{"compound": "Sn₂Ga₄Mn₆Li", "space_group": "Amm2, #38", "method": "r²SCAN", "mean atomic volume [Å³ per atom]": 16}
{"compound": "OsAsTe", "space_group": "P2₁/c, #14", "system": "spin polarization neglected", "method": "r²SCAN", "bulk modulus B [GPa]": 146}
{"compound": "Ru₃As₄Te₂", "space_group": "Pnnm, #58", "method": "r²SCAN+rVV10", "net spin moment [μ_B/atom]": 0.0}
{"compound": "WTaMnO₆", "space_group": "P4₂nm, #102", "method": "GGA-PBE", "mean atomic volume [Å³ per atom]": 12}
{"compound": "ZnAg₂Te₂", "space_group": "P4₂/nmc, #137", "method": "HSE06", "computed minimum direct band gap [eV]": 0.31}
{"compound": "Cs₂S", "space_group": "Fm-3m, #225", "method": "r²SCAN+rVV10", "formation energy [eV/atom]": -1.3, "expt.": "Cs2S (Pnma): formation enthalpy = -359.8 kJ/mol (298.15 K, National Bureau of Standards evaluated thermochemical table)"}
{"compound": "Ti₃K₃I₁₄", "space_group": "P-1, #2", "method": "r²SCAN+rVV10", "mean atomic volume [Å³ per atom]": 40}
{"compound": "Na4Si2As2O3", "space_group": "R32", "method": "r²SCAN", "formation energy [eV/atom]": -1.6}
{"compound": "UBi", "space_group": "Pm-3m", "method": "GGA-PBE", "maximum magnetic moment on an individual atom [μ_B]": 2.60, "saturation magnetisation μ_0M_s [T]": 0.62, "magnitude of the spin polarization at the Fermi level [%]": 86, "min(E_non-FM) − E_FM [meV per magnetic atom]": 81, "expt.": "UBi (Fm-3m): ordered moment = 3 μB (for U, neutron diffraction)"}
{"compound": "InCoY₆Si", "space_group": "Immm, #71", "method": "r²SCAN", "calculated density [g cm⁻³]": 5.16, "energy relative to the most stable decomposition products [meV atom⁻¹]": 8, "cohesive energy [eV/atom]": 4.49, "density of states at the Fermi energy [per eV per atom]": 0.54}
{"compound": "Li5NBr2", "space_group": "P4/mmm", "method": "GGA-PBE", "mean atomic volume [Å³ per atom]": 21}
{"compound": "Rh₂MgU", "space_group": "Fm-3m, #225", "method": "r²SCAN", "mean atomic volume [Å³ per atom]": 18}
{"compound": "NdNi2O4", "space_group": "I41/a", "method": "GGA-PBE", "formation energy [eV/atom]": -1.8}
{"compound": "HgAu2SeS", "space_group": "P31", "method": "r²SCAN+rVV10", "computed band gap [eV]": 2.1}
{"compound": "Ba₂NH", "space_group": "R-3m, #166", "method": "GGA-PBE", "computed band gap [eV]": 1.1}
{"compound": "FeMnF₄", "space_group": "I4₁md, #109", "method": "r²SCAN+U", "largest altermagnetic splitting between spin-up and spin-down bands [eV]": 0.31, "mean altermagnetic band splitting [eV]": 0.064, "energy of the lowest non-altermagnetic order relative to the lowest altermagnetic order [meV per magnetic atom]": 7.4}
{"compound": "rutile-type MgH₂", "method": "an optimally tuned hybrid", "computed band gap [eV]": 6.3}
{"compound": "Be₂BaP₂", "space_group": "P-3m1, #164", "method": "r²SCAN", "net spin moment [μ_B/atom]": 0.0}
{"compound": "FeF₃·2H₂O", "space_group": "C2/m, #12", "method": "HSE06+D3", "net spin moment [μ_B/atom]": 0.0}
{"compound": "ThNa₂F₆", "space_group": "P321, #150", "method": "PBE0", "computed band gap [eV]": 9.8}
{"compound": "VCu₂KSe₄", "space_group": "Ama2, #40", "method": "HSE06", "computed minimum direct band gap [eV]": 1.75}
{"compound": "MgPO₃F", "space_group": "R-3, #148", "method": "r²SCAN+rVV10", "modulus of rigidity (G) [GPa]": 37, "Young modulus [GPa]": 87}
{"compound": "2H-MnBaO₃", "space_group": "P6₃/mmc, #194", "method": "a test of r²SCAN+U's magnetic order (no splitting calculated)", "mean AM spin splitting at the HSE06 level [eV]": 0.000}
{"compound": "Rb₃CrO₇C₂", "space_group": "Cmmm, #65", "method": "PBE+U", "mean atomic volume [Å³ per atom]": 16}
{"compound": "AuTlSe", "space_group": "P6₃/mmc, #194", "method": "r²SCAN+rVV10", "mean atomic volume [Å³ per atom]": 26}
{"compound": "AcTeBr", "space_group": "Pnma, #62", "system": "gap: HSE06, wavelength: 589, thickness: 500", "method": "r²SCAN+D4 with independent particles and HSE06's gap", "high-frequency dielectric constant ε_∞ in the independent-particle approximation": 6.50}
{"compound": "Pd₃Fe₂Na", "space_group": "P6/mmm, #191", "method": "r²SCAN", "calculated density [g cm⁻³]": 7.31, "energy relative to the most stable decomposition products [meV atom⁻¹]": 181, "cohesive energy [eV/atom]": 3.73, "density of states at the Fermi energy [per eV per atom]": 0.55}
{"compound": "Ir₉Si", "space_group": "P4/m, #83", "method": "r²SCAN", "formation energy [eV/atom]": 0.0}
{"compound": "LaBrO₄C", "space_group": "Amm2, #38", "method": "r²SCAN", "calculated density [g cm⁻³]": 4.15, "energy relative to the most stable decomposition products [meV atom⁻¹]": 172, "cohesive energy [eV/atom]": 5.40}
{"compound": "Pd₃RuMn₄", "space_group": "I4/mmm, #139", "method": "r²SCAN", "calculated density [g cm⁻³]": 9.21, "energy relative to the most stable decomposition products [meV atom⁻¹]": 75, "cohesive energy [eV/atom]": 4.30, "density of states at the Fermi energy [per eV per atom]": 0.76}
{"compound": "CrC₂O₄", "space_group": "C2/m, #12", "method": "r²SCAN+U", "calculated density [g cm⁻³]": 2.62, "energy relative to the most stable decomposition products [meV atom⁻¹]": 219}
{"compound": "BiB₂O₃F₃", "space_group": "P1, #1", "method": "HSE06", "computed band gap [eV]": 6.9}